Calculated properties

Task: estimate the PBEsol result for a neutral palladium-on-silver antisite (6-fold site) in monoclinic Ba3Pd2Ag7 [#12] (36-atom cell).
Answer: density of states within about 0.4 eV of the Fermi level 0.458 states/eV per atom

Task: estimate the PBEsol result for a (110)-oriented monoclinic Pd2AuSn4 surface [#12] (7.5 Å film).
Answer: work function 4.3 eV

Task: estimate the PBEsol result for the (10-10) surface of CaMgAl [P-62m] (6.8 Å film) (remark: doubtful).
Answer: density of states within about 0.2 eV of the Fermi level 0.857 states/eV per atom

Task: estimate the r²SCAN0 result for MnSn4Te2Se3 [Cm].
Answer: largest spin moment on one atom 4.574 μB

When undoped RbPb2Br5 (I4/mcm) is measured, the optical gap is 3.47 eV (polarized optical absorption edge).
Q: What does r²SCAN+rVV10 give for a neutral interstitial fluorine atom in tetragonal RbPb2Br5 [#140] (32-atom cell) (remark: doubtful: this method may have relaxed the cell to another structure than the given one)?
A: The calculated widest gap near the Fermi level is 2.812 eV.

Q: What does HSE06 give for a (001)-oriented orthorhombic KTlCdSnTe4 surface [#23] (12.7 Å film)?
A: The ionization potential is 5.9 eV.

Q: What does r2SCAN give for a neutral P-on-Ga antisite (site 4 of 4) in Ga6N5P [R3] (24-atom cell)?
A: The mean outward shift of the defect site's first shell of neighbours is 0.086 Å and the largest shift of a host atom is 0.690 Å.

Task: estimate the r²SCAN+rVV10 result for substitutional antimony on the phosphorus site in monoclinic CrPS4 [#12] (1 in 6).
Answer: net spin moment of the cell 18 μB and largest spin moment on one atom 2.852 μB